Simulation summary

compound  symmetry  experiment  method  bulk modulus [GPa]
half-Heusler ErPdBi  -  -  BEEF-vdW  76
Ta  Im-3m  bulk modulus = 193 GPa  BLYP  183
scheelite-type PWO  I4₁/a, No. 88  bulk modulus = 67 GPa  PBE0  71
CeRu₂Si₂  I4/mmm, No. 139  -  OFR2  156
cubic BaF2  Fm-3m  bulk modulus = 57 GPa (cubic, polycrystal, 293 K)  DFT-PBE  54
monoclinic gallium(III) oxide  -  bulk modulus = 202 GPa (β)  AM05  165
Co3O4  Fd-3m  bulk modulus = 190 GPa  HSEsol  252
C15 HfV₂  Fd3̄m, No. 227  bulk modulus = 117 GPa (sound velocity)  r²SCANh  123
dhcp lanthanum  -  bulk modulus = 27.9 GPa (4-layer polytype, CRC handbook value)  BLYP  25
Lu  P63/mmc  bulk modulus = 47.6 GPa (hcp, 300 K)  AM05  49
CeVO4  I41/amd  bulk modulus = 125 GPa (zircon, powder, 300 K, high-pressure synchrotron XRD)  BLYP  88
matlockite-type SrClF  P4/nmm  bulk modulus = 61 GPa  r²SCANh  55